Calculated properties

- PbSrHf2O6 (lead strontium hafnium oxide) [P4/mmm, #123]: SevenNet-0 (machine-learned potential) shear modulus (Hill average) 87.36 GPa, Young's modulus (Hill average) 223.2 GPa, elastic constant C11 323.8 GPa, elastic constant C12 89.48 GPa, elastic constant C13 88.97 GPa, elastic constant C33 322.8 GPa
- Fe-Pd-Pt-Ni compound FePd3PtNi3 [P-4m2, #115]: PET-OMat-S (machine-learned potential) shear modulus (Hill average) 66.55 GPa, Young's modulus (Hill average) 177.6 GPa, elastic constant C11 232.4 GPa, elastic constant C12 159.8 GPa, elastic constant C13 147.0 GPa, elastic constant C33 234.2 GPa
- ScInBi2O6 (scandium indium bismuth oxide) [R3, #146]: MACE-MPA-0 (machine-learned potential) shear modulus (Hill average) 37.13 GPa, Young's modulus (Hill average) 97.06 GPa, elastic constant C11 164.0 GPa, elastic constant C12 88.02 GPa, elastic constant C13 39.85 GPa, elastic constant C33 118.3 GPa
- Co-Pt-Al compound CoPtAl2 [P3m1, #156]: MACE-MPA-0 (machine-learned potential) shear modulus (Hill average) 50.50 GPa, Young's modulus (Hill average) 136.2 GPa, elastic constant C11 205.1 GPa, elastic constant C12 108.5 GPa, elastic constant C13 111.7 GPa, elastic constant C33 293.9 GPa
- zincblende SiGe [F-43m, #216]: GFN1-xTB (tight binding) shear modulus (Hill average) 39.29 GPa, Young's modulus (Hill average) 100.6 GPa, energy relative to the P3m1 structure -2.03 meV/atom
- TaVC2 (tantalum vanadium carbide) [P-6m2, #187]: PET-OMAD-S (machine-learned potential) shear modulus (Hill average) 147.7 GPa, Young's modulus (Hill average) 383.3 GPa, elastic constant C11 552.4 GPa, elastic constant C12 170.2 GPa, elastic constant C13 213.6 GPa, elastic constant C33 547.5 GPa
- Ca2SrPBi [P4/mmm]: LDA shear modulus (Hill average) 24.65 GPa, Young's modulus (Hill average) 61.99 GPa, elastic constant C11 88.40 GPa, elastic constant C12 31.88 GPa, elastic constant C13 12.95 GPa, elastic constant C33 91.60 GPa
- MgZnO2 (magnesium zinc oxide) [P3m1, #156]: rigid-ion Morse (force field) shear modulus (Hill average) 34.34 GPa, Young's modulus (Hill average) 94.89 GPa, elastic constant C11 190.8 GPa, elastic constant C12 126.5 GPa, elastic constant C13 110.4 GPa, elastic constant C33 146.9 GPa
- CaMnS2 [I41/amd]: PBE shear modulus (Hill average) 35.64 GPa, Young's modulus (Hill average) 90.66 GPa, Poisson's ratio (Hill average) 0.272, longitudinal speed of sound in a polycrystal 5.885 km/s, transverse speed of sound in a polycrystal 3.294 km/s
- Ag3Cu3In2 [Pm]: PET-OMat-S (machine-learned potential) shear modulus (Hill average) 23.77 GPa, Young's modulus (Hill average) 65.57 GPa
- zincblende cadmium oxide: PBEsol shear modulus (Hill average) 15.40 GPa, Young's modulus (Hill average) 44.05 GPa, elastic constant C11 112.8 GPa, elastic constant C12 100.8 GPa, elastic constant C44 28.38 GPa
- zincblende gallium nitride: PBE shear modulus (Hill average) 102.0 GPa, Young's modulus (Hill average) 255.6 GPa, elastic constant C11 253.4 GPa, elastic constant C12 131.5 GPa, elastic constant C44 144.1 GPa; vs observed: C11 = 285 GPa (4.7 K, picosecond acoustics); GaN (F-43m): Young's modulus = 293 GPa (film, Berkovich nanoindentation), C12 = 149 GPa (film, 515 nm, 295 K, surface Brillouin scattering), C44 = 157.7 GPa (film, 515 nm, 295 K, surface Brillouin scattering); GaN (hexagonal, P63mc): shear modulus = 121 GPa (Voigt average of measured single-crystal stiffnesses)
- Bi2RuFeO6 (bismuth ruthenium iron oxide) [R3, #146]: PET-OMat-S (machine-learned potential) shear modulus (Hill average) 32.95 GPa, Young's modulus (Hill average) 89.41 GPa, elastic constant C11 187.4 GPa, elastic constant C12 127.7 GPa, elastic constant C13 70.90 GPa, elastic constant C33 104.5 GPa
- InGaAs2 (indium gallium arsenide) [Cm, #8]: LDA (remark: doubtful) shear modulus (Hill average) 33.97 GPa, Young's modulus (Hill average) 86.85 GPa, Poisson's ratio (Hill average) 0.278, Vickers hardness (empirical estimate) 5.129 GPa, longitudinal speed of sound in a polycrystal 4.447 km/s, transverse speed of sound in a polycrystal 2.464 km/s
- Pt2VPdGe2Si2 [Pm, #6]: MACE-MPA-0 (machine-learned potential) shear modulus (Hill average) 56.06 GPa, Young's modulus (Hill average) 149.6 GPa
- K-Na-Sn compound KNaSn7 [P3m1, #156]: PET-OMat-S (machine-learned potential) shear modulus (Hill average) 5.61 GPa, Young's modulus (Hill average) 15.84 GPa, elastic constant C11 39.94 GPa, elastic constant C12 27.18 GPa, elastic constant C13 24.49 GPa, elastic constant C33 38.48 GPa
- NaCl-type magnesium telluride, starting from the P3221 structure: LDA shear modulus (Hill average) 36.12 GPa, Young's modulus (Hill average) 88.16 GPa
- HfSi5N8 [I-4, #82]: PET-OMat-S (machine-learned potential) (remark: doubtful: the cell is unstable against strain in DFT) shear modulus (Hill average) 64.08 GPa, Young's modulus (Hill average) 175.2 GPa, elastic constant C11 268.6 GPa, elastic constant C12 249.7 GPa, elastic constant C13 170.7 GPa, elastic constant C33 272.5 GPa
- half-Heusler ScPtSb: r2SCAN shear modulus (Hill average) 59.37 GPa, Young's modulus (Hill average) 153.2 GPa, elastic constant C11 187.5 GPa, elastic constant C12 89.25 GPa, elastic constant C44 67.39 GPa
- NaLaAlTaO6 [F-43m, #216]: CHGNet 0.3.0 (machine-learned potential) shear modulus (Hill average) 77.53 GPa, Young's modulus (Hill average) 202.3 GPa, elastic constant C11 300.0 GPa, elastic constant C12 109.3 GPa, elastic constant C44 67.48 GPa, Poisson's ratio (Hill average) 0.305
- InGa5P6 (indium gallium phosphide) [R3, #146]: SevenNet-0 (machine-learned potential) shear modulus (Hill average) 30.44 GPa, Young's modulus (Hill average) 80.11 GPa, elastic constant C11 113.4 GPa, elastic constant C12 54.06 GPa, elastic constant C13 47.48 GPa, elastic constant C33 127.8 GPa
- In4Te2SeS [P3m1]: PET-OMat-S+D3(BJ) (machine-learned potential) shear modulus (Hill average) 12.75 GPa, Young's modulus (Hill average) 33.03 GPa, elastic constant C11 56.46 GPa, elastic constant C12 20.98 GPa, elastic constant C13 13.31 GPa, elastic constant C33 39.95 GPa
- Al5P3As2 [R3m, #160]: GFN1-xTB (tight binding) shear modulus (Hill average) 34.19 GPa, Young's modulus (Hill average) 88.02 GPa, elastic constant C11 122.9 GPa, elastic constant C12 46.71 GPa, elastic constant C13 37.68 GPa, elastic constant C33 130.1 GPa
- spinel ZnSc2O4: rigid-ion Morse (force field) shear modulus (Hill average) 75.79 GPa, Young's modulus (Hill average) 197.6 GPa, elastic constant C11 251.8 GPa, elastic constant C12 125.4 GPa, elastic constant C44 85.57 GPa, Poisson's ratio (Hill average) 0.303